DFT results

formula	space group	case	method	remark	result	expt.
PbBr2	R-3m, rhombohedral	freestanding sheet, 5 layers	rVV10	-	calculated smallest direct gap 2.332 eV	bulk PbBr2 (Pnma): band gap = 4.1 eV (8 K, two-photon excitation spectroscopy)
γ-CuCl(110) slab	-	9.4 Å film	PBE+U	doubtful: it includes the strain energy of another functional's geometry	surface energy 0.07 J/m²	-
VSi2	Fddd, orthorhombic	-	LDA	-	energy of formation -0.55 eV per atom	VSi2 (P6222): formation enthalpy = -30 kcal/mol (298 K)
YPtBi	F-43m, cubic	cobalt substituting for platinum, 1 in 8	r2SCAN	-	calculated gap between filled and empty levels 0.000 eV	-
ordered Sc0.5In0.5N(110) slab	P4/mmm, tetragonal	4.6 Å film	r2SCAN	-	ionization potential 3.86 eV	-
SnGeSSe(11-20) slab	R3m, rhombohedral	4.0 Å film	r2SCAN+rVV10	doubtful: it includes the strain energy of another functional's geometry	surface energy 0.29 J/m²	-
Sn6Ge8Si5C	Pm, monoclinic	-	SevenNet-0 (machine-learned potential)	-	shear modulus (Hill average) 18.03 GPa; Young's modulus (Hill average) 48.83 GPa; highest zone-centre vibration of the computed cell 523.6 cm⁻¹; energy of mixing from Sn3Ge4Si3 and Sn3Ge4C3 in the R3m structure 29.36 meV/atom; Poisson's ratio (Hill average) 0.354; Vickers hardness (empirical estimate) 2.723 GPa	-
GeSe2	Fdd2	(100) surface, 9.8 Å film	revTPSS	-	ionization potential 5.54 eV	-
Nb2VSi6	C222	-	PBEsol	-	density of states within about 0.2 eV of the Fermi level 0.446 states/eV per atom; shear modulus (Hill average) 147.9 GPa; Young's modulus (Hill average) 350.6 GPa	-
CoPtGeSi(100) slab	P21, monoclinic	14.4 Å film	PBEsol	-	density of states within about 0.2 eV of the Fermi level 0.566 states/eV per atom	-
CuGaSSe(010) slab	Cc, monoclinic	11.5 Å film	PBEsol	-	electron affinity 4.19 eV	-
ScAl2Ga3As6	P31m, trigonal	-	PET-MAD-S 1.6 (machine-learned potential)	-	energy of formation -0.56 eV per atom	-